{"formula": "SnSi₂", "sg": "P3m1, No. 156", "case": "+3.6% biaxial strain in the (0001) plane, other dimensions held", "xc": "r2SCAN", "⟨dNN⟩ [Å]": 2.524, "shortest Sn–neighbor distance in the first coordination shell [Å]": 2.617, "maximum distance from Sn to its first-shell neighbors [Å]": 2.640}
{"formula": "SrRu2BGe2", "sg": "P4/mmm", "xc": "PBEsol", "electron-phonon resistivity at 300 K [μΩ·cm]": 38.6}
{"formula": "geikielite (MgTiO3)", "sg": "R-3", "case": "-1.5% uniaxial strain along [0001]", "xc": "vdW-DF-cx", "volume [Å^3/atom]": 10.3, "expt.": "unstrained MgTiO3 (R-3): volume = 10.25 Å³/atom (diffraction)"}
{"formula": "CaGeAs₂O₈", "sg": "C2/m, No. 12", "xc": "PBEsol", "ε∞ (isotropic average)": 3.497, "static refractive index n(0) averaged over directions": 1.870}
{"formula": "GaY₃N", "sg": "Pm-3m, No. 221", "case": "+0.8% uniaxial strain along [001]", "xc": "LDA", "N(E) within ~0.2 eV of EF [states/eV per atom]": 0.343, "strain energy Es [meV/atom]": 0.782, "uniaxial tensile stress (negative in compression) [GPa]": 1.637}
{"formula": "2H-Si", "xc": "SCC-DFTB (tight binding)", "volume [Å^3/atom]": 20.4, "expt.": "Si (Fd-3m): volume = 20.02 Å³/atom (diffraction)"}
{"formula": "In₃Sc₂YTe₆", "sg": "C2/m, No. 12", "xc": "r2SCAN", "volume [Å^3/atom]": 32.0}
{"formula": "Na2InI3", "sg": "Immm", "xc": "LDA", "heat of formation [eV/atom]": -1.27}